When HfNi4Ga3 intermetallic (P4/mmm) is calculated with DFT-r2SCAN, the net magnetization is 0.0 μB per atom.
When the sodium aluminum fluoride NaAlF4 (Cmcm) is calculated with DFT-r2SCAN, the ε_elec from r2SCAN is 1.82.
When the yttrium thorium tungsten nitride YThW2N6 (Imm2) is calculated with DFT-r2SCAN, the crystallographic density D_x is 10.53 g/cm3, the cohesion energy is 6.72 eV/atom and the density of states at the Fermi level is 0.153 per eV per atom.
When the niobium carbide Nb3C (R-3c) (NSP calculation) is calculated with DFT-r2SCAN, the crystallographic density D_x is 7.86 g/cm3, the cohesion energy is 7.01 eV/atom and the density of states at the Fermi level is 0.99 per eV per atom.
We ran DFT-HSE06 on the rubidium cadmium gold sulfide RbCdAuS2 (Pcca) and found that its theoretical minimum direct band gap is 3.37 eV.
We ran DFT-r2SCAN on LiYSF2 (P4mm) and found that its net magnetization is 0.0 μB per atom.
When the lutetium iridium beryllium silicide LuIrBeSi2 (I-4m2) is calculated with DFT-PBE, the net magnetization is 0.0 μB per atom.
When the radium chromium tantalum oxide Ra2CrTaO6 (Fm-3m) is calculated with DFT-HSE06, the volume per atom is 14 Å³/atom.
We ran DFT-r2SCAN on the calcium ruthenium germanide CaRuGe4 (I4/mcm) and found that its volume per atom is 20 Å³/atom.
We ran DFT-r2SCAN on Mn2Ni2Zn intermetallic (I4mm) and found that its site magnetic moment (max.) is 3.83 Bohr magnetons, its magnetization is 1.71 T, its spin polarization ratio at the Fermi energy (absolute value) is 47 % and its lowest energy among non-FM spin configurations, referenced to FM is 8 meV per magnetic atom.
When LiClO4 (I-4) is calculated with DFT-HSE06, the volume per atom is 16 Å³/atom. Experimentally, LiClO4 (Pnma) has a volume of 12.05 Å³/atom (diffraction).
When the yttrium vanadium germanide YV6Ge6 (P6/mmm) is calculated with DFT-r2SCAN, the volume per atom is 15 Å³/atom.
We ran DFT-r2SCAN on the magnesium beryllium hydride MgBe2H6 (C2/c) and found that its crystallographic density D_x is 1.03 g/cm3, its formation energy with respect to competing phases is 17 meV atom⁻¹ and its cohesion energy is 2.72 eV/atom.
We ran r2SCAN+rVV10 on LaAuO (P213) and found that its crystallographic density D_x is 8.92 g/cm3 and its cohesion energy is 5.78 eV/atom.
When (NH4)2NaVF6 (Fm-3m) is calculated with DFT-r2SCAN, the theoretical minimum direct band gap is 1.09 eV.
We ran r2SCAN+U on the strontium nickel oxide SrNi3O6 (C2/m) and found that its formation enthalpy is -1.4 eV/atom.
When Cu5Pd2O8 (C2/m) is calculated with DFT-r2SCAN, the volume per atom is 13 Å³/atom.
When Nb4ReN3H2 (P-6m2) is calculated with DFT-r2SCAN, the shear modulus is 189 GPa and the Young's modulus (Y) is 471 GPa.
We ran DFT-r2SCAN on Ni3Pt (R-3m) and found that its formation enthalpy is -0.1 eV/atom.
We ran DFT-r2SCAN on the strontium bismuth hydride Sr2BiH (P4/mmm) and found that its theoretical E_g is 0.1 eV.
We ran r2SCANh on KNO (Cmce) and found that its net magnetization is 0.0 μB per atom.
When the uranium zirconium carbide U4ZrC3 (R-3m) is calculated with PBEsol, at 300 K with vibrations, the atomic volume at 300 K with phonon contributions (PBEsol) is 14.91 Å³/atom.
When the lithium manganese oxide Li6Mn2O5 (P-1) is calculated with DFT-r2SCAN, the volume per atom is 10 Å³/atom.
We ran DFT-r2SCAN on NiCd2 intermetallic (P4/mmm) and found that its shear modulus is 38 GPa and its Young's modulus (Y) is 100 GPa.